{"formula": "tetragonal barium copper tin germanide (BaCuSnGe₂)", "sg": "I4mm, tetragonal", "xc": "r2SCAN meta-GGA", "volume [Å³ per atom]": 23}
{"formula": "trigonal Ge2 Se3 Sr1", "sg": "P3̄m1, trigonal", "xc": "DFT (PBEsol)", "remark": "without LO-TO splitting", "highest Γ-point phonon frequency [cm⁻¹]": 191}
{"formula": "In4Ga2As3Sb3", "sg": "P3m1", "case": "-1% uniaxial strain along [1-100]", "xc": "HISS", "strain-induced change in total energy [meV per atom]": 0.315, "uniaxial stress σ (positive in tension) [GPa]": -0.611}
{"formula": "cubic Mo-Ni-Al compound MoNiAl₂", "sg": "Fm3̄m, cubic", "case": "(001) in-plane biaxial strain of +3%, no out-of-plane cell relaxation", "xc": "r2SCAN meta-GGA", "remark": "without LO-TO splitting", "highest Γ-point phonon frequency [cm⁻¹]": 304}
{"formula": "orthorhombic ruthenium tungsten oxide (RuW₃O₈)", "sg": "Immm, orthorhombic", "xc": "HSE06 hybrid DFT", "near-Fermi-level density of states (DOS, window half-width ≈ 0.4 eV) [states/eV per atom]": 0.305, "ω_max(Γ) of the simulation cell [cm⁻¹]": 888.1}
{"formula": "trigonal Li-Ba-Ca-Bi compound Li₂BaCaBi₂", "sg": "P3̄m1, trigonal", "xc": "DFT (PBEsol)", "bulk elastic modulus [GPa]": 33}
{"formula": "hcp Ir", "xc": "MEAM (force field)", "remark": "without LO-TO splitting", "highest Γ-point phonon frequency [cm⁻¹]": 275}
{"formula": "rocksalt BeO", "xc": "SevenNet-l3i5 (machine-learned potential)", "volume [Å³ per atom]": 6, "measured": "BeO (P63mc): volume 6.90 Å³/atom (diffraction)"}
{"formula": "orthorhombic Mg2 S3 Te1 Zn2", "sg": "Amm2, orthorhombic", "xc": "DFT-LDA", "volume [Å³ per atom]": 22}
{"formula": "rhombohedral calcium yttrium tin oxide (CaY₂SnO₆)", "sg": "R3, rhombohedral", "xc": "HSE06 hybrid DFT", "calculated direct gap E_g,dir [eV]": 5.479}
{"formula": "Ca4BiTe2Br", "sg": "I4/mmm", "xc": "SOGGA11", "volume [Å³ per atom]": 34}
{"formula": "orthorhombic Ba-Y-Zn compound BaYZn₄", "sg": "Immm, orthorhombic", "xc": "r2SCAN meta-GGA", "remark": "without LO-TO splitting", "highest Γ-point phonon frequency [cm⁻¹]": 165}
{"formula": "monoclinic Br2 Ga1 I1", "sg": "C2/m, monoclinic", "case": "pressurized to 1 GPa", "xc": "rVV10", "remark": "without LO-TO splitting", "highest Γ-point phonon frequency [cm⁻¹]": 290}
{"formula": "tetragonal Cd1 N2 Si1", "sg": "I4̄2d, tetragonal", "case": "pressurized to 20 GPa", "xc": "BEEF-vdW", "volume [Å³ per atom]": 11}
{"formula": "CsLi2BiBr6", "sg": "R-3", "xc": "r2SCAN+D4", "electron effective mass [m_0]": 0.85}
{"formula": "tetragonal scandium gold nickel boride (ScAu₂NiB)", "sg": "P4/mmm, tetragonal", "xc": "PBEsol+DMFT", "maximum dynamically screened moment of a d shell in the paramagnetic state [μ_B]": 0.090, "largest equal-time local magnetic moment of any d shell [μ_B]": 0.987, "effective mass enhancement": 1.130}
{"formula": "Na2MgCdAs2", "sg": "P-4m2", "xc": "DFT (PBEsol)", "remark": "doubtful: the gap is so narrow that the bands may be inverted", "reciprocal of the direction-averaged inverse hole effective mass [m_0]": 0.089}
{"formula": "RhPt2Zn", "sg": "Cmmm", "case": "-4.5% biaxial strain in the (001) plane", "xc": "PBEsol+DMFT", "maximum dynamically screened moment of a d shell in the paramagnetic state [μ_B]": 0.136, "largest equal-time local magnetic moment of any d shell [μ_B]": 1.240, "effective mass enhancement": 1.114}
{"formula": "AlSiO3", "sg": "P-31m", "xc": "DFT-LDA", "calculated E_gap [eV]": 3.9}
{"formula": "orthorhombic titanium molybdenum tantalum silicide (TiMo₂TaSi₄)", "sg": "Pmm2, orthorhombic", "case": "under uniaxial strain of -1.5% in the [010] direction", "xc": "DFT-LDA", "near-Fermi-level density of states (DOS, window half-width ≈ 0.2 eV) [states/eV per atom]": 0.502}
{"formula": "tetragonal N4 Si1 Sn1 Zn2", "sg": "I4̄, tetragonal", "case": "biaxial ε_∥ = -1%, (001) plane", "xc": "DFT (PBEsol)", "static dielectric constant κ": 11}
{"formula": "tetragonal Cd-Sc-Zr compound CdSc₄Zr", "sg": "P4/mmm, tetragonal", "xc": "HISS", "volume [Å³ per atom]": 24}
{"formula": "tetragonal Ta-W-V compound Ta₂WV", "sg": "P4/mmm, tetragonal", "xc": "PBEsol+DMFT", "maximum dynamically screened moment of a d shell in the paramagnetic state [μ_B]": 0.519, "largest equal-time local magnetic moment of any d shell [μ_B]": 1.931, "effective mass enhancement": 1.228}
{"formula": "tetragonal Cs3 I2 N6 Rb1", "sg": "P4, tetragonal", "xc": "r2SCAN meta-GGA", "lowest optical phonon frequency at Γ (imaginary shown as negative) [cm⁻¹]": 42.37, "one-third of the trace of the high-frequency dielectric tensor": 2.798, "n_∞ (orientational average)": 1.673, "n_e − n_o": -0.106}